DFT results

BiSbTe3, atomically thin sheet, biaxially strained in plane by +0.5% / PBE0@PBE (remark: doubtful) / conduction band minimum below the vacuum level 3.92 eV
TaTiCN in R3m, at 4 gigapascals / r2SCAN meta-GGA / volume 10.3 Å3/atom
AlCdCa in P-62m / DFT (PBEsol) / DOS within ~0.2 eV of EF 0.581 states/eV per atom
VTiO4 in Cmmm / DFT-LDA / spin polarization around the Fermi energy 94.65 % / maximum site-projected spin moment 0.872 μ_B
SnHfSi2O8 in I-4m2, under biaxial strain of +2% in the (110) plane / SevenNet-l3i5 (machine-learned potential) / total energy per atom referenced to zero strain 8.075 meV per atom / average in-plane stress (tensile positive) 5.812 GPa
NbTaN2 in P-3m1 / DFT (PBE) / bulk modulus B 315 GPa
ordered Al0.5Ga1.5O3 in Cm / DFT (PBEsol) / calculated Eg 2.63 eV [experiment: Al0.5Ga1.5O3 (alloy, monoclinic beta, C2/m): band gap = 5.15 eV (film, XPS energy loss onset)]
GaS in R-3m / PET-MAD-S 1.6+D3(BJ) (machine-learned potential) (remark: without LO-TO splitting) / highest Γ-point phonon frequency 361 cm⁻¹ [experiment: GaS (3R rhombohedral R-3m): highest zone-centre phonon = 362 cm⁻¹ (film, Raman)]
TaAlSr2Te6 in C2/m / DFT (PBEsol) / avg. NN distance at the Te site (2 neighbors) 2.777 Å
Hf5C4N in R-3m, under biaxial strain of +3.6% in the (0001) plane / r2SCAN meta-GGA / volume 12.9 Å3/atom
Ga5Mo2 in P4/mbm, strained +1.8% in shear between [100] and [001] / optB88-vdW / DOS within ~0.4 eV of EF 0.499 states/eV per atom
Cr2SbTe in P-6m2 / PET-OMat-S (machine-learned potential) / volume 21.8 Å3/atom
AlGa2BN4 in P3m1 / DFT (PBEsol) / volume 9.8 Å3/atom
WTaSe2Te2 in P-6m2 / DFT (PBE) / DOS within ~0.2 eV of EF 0.828 states/eV per atom
t-HfO2 / PET-OMAD-S (machine-learned potential) / lowest Γ-point phonon frequency excluding acoustic modes (imaginary reported as negative) 88.11 cm⁻¹
SnSi2GeO8 in C2, +3.6% uniaxial strain along [010], other dimensions held / DFT (PBEsol) / lowest Γ-point phonon frequency excluding acoustic modes (imaginary reported as negative) 59.34 cm⁻¹
BiCuS3 in C2/m, at 6 gigapascals / DFT (PBE) (remark: doubtful: so small a gap may close between the k-points) / calculated Eg 0.02 eV
Al2InScN4 in P3m1 / DFT (PBE) / formation energy per atom -0.98 eV/atom
CdZr2 in I4/mmm / r2SCAN meta-GGA / lowest Γ-point phonon frequency excluding acoustic modes (imaginary reported as negative) 99.64 cm⁻¹
ordered Ga0.875Al0.125N in P3m1, under biaxial strain of -1% in the (0001) plane / HSE06@PBE / calculated lowest direct bandgap 3.445 eV
CsCl-type AgMg / DFT (PBEsol) (remark: without LO-TO splitting) / highest Γ-point phonon frequency 209 cm⁻¹
Ni2In-type NiMnGe / r2SCAN meta-GGA / magnetic moment 1.22 Bohr magnetons per atom
BiSb3Te6, sheet, +3% biaxial strain in its plane / DFT (PBE) / conduction band minimum below the vacuum level 4.70 eV
zinc-blende Si0.5Ge0.5, (110) biaxial strain, ε∥ = +3.6%, ε⊥ = 0 / Tersoff (force field) (remark: without LO-TO splitting) / highest Γ-point phonon frequency 417 cm⁻¹ [experiment: Si0.5Ge0.5 (diamond-type random alloy, Fd-3m): highest zone-centre phonon = 490 cm⁻¹ (film, 300 K, Raman scattering)]